Simulation summary

Formula, Symmetry, System, Theory, Computed smallest direct gap [eV], experiment
rock-salt BaSe, Fm-3m, -, DFT-PBEsol, 2.147, "smallest direct gap 3.66 eV (NaCl type, single crystal, 2 K, direct gap at X point)"
6H-silicon carbide, -, -, PBE+D3(BJ), 3.121, "SiC (3C, F-43m): smallest direct gap 6.0 eV (298 K)"
WMoS2Se2, "Pm, No. 6", uniaxial [100] strain of +4.5%, PBE0, 2.677, "WMoS2Se2 (alloy, P63/mmc): optical gap 1.74 eV (nanostructure, UV-Vis absorbance)"
GaTaAs2I2, "Pm, No. 6", pressure: 1 GPa, TASK, 0.815, -
HgBr (mercury(I) bromide), "I4/mmm, No. 139", uniaxial [100] strain of -0.8%, HSE06@PBE, 3.349, -
MgHgSe2, R3m, -1% biaxial strain in the (10-10) plane, DFT (LDA), 0.159, -
MgPbO2, P4mm, -, PBE0@PBE, 3.662, -
In6WO12, "R-3, No. 148", "(0001) in-plane biaxial strain of +1.5%, no out-of-plane cell relaxation", DFT (LDA), 2.008, -
PtS2 (platinum(IV) sulfide), -, 2D slab, DFT-PBE, 1.889, -
Sn2GeSi3N8, "Pm, No. 6", -2% biaxial strain parallel to (001), PBE0@PBE, 3.952, -
Li2AlBZrO6, "R3m, No. 160", -, PBE0@PBE, 5.456, -
ordered GeS0.25Se0.75, "Pm, No. 6", -1% biaxial strain parallel to (001), HSE06@PBE, 1.418, -
rhombohedral lanthanum aluminum oxide, "R-3c, No. 167", pressure: 9 GPa, DFT (LDA), 3.803, "LaAlO3 (perovskite, R-3c) at ambient pressure: band gap 5.6 eV"
ordered Mg0.6Zn0.4O, "Immm, No. 71", -, DFT-HSE06, 4.543, -
Pb3GeSSe2Te, -, "2D slab, +1.5% uniaxial strain along the shortest lattice vector", DFT-PBEsol, 1.060, -
w-aluminum nitride, -, uniaxial [11-20] strain of +3%, GW (G0W0@PBE), 5.562, "unstrained AlN (2H, P63mc): band gap 6.2 eV (300 K)"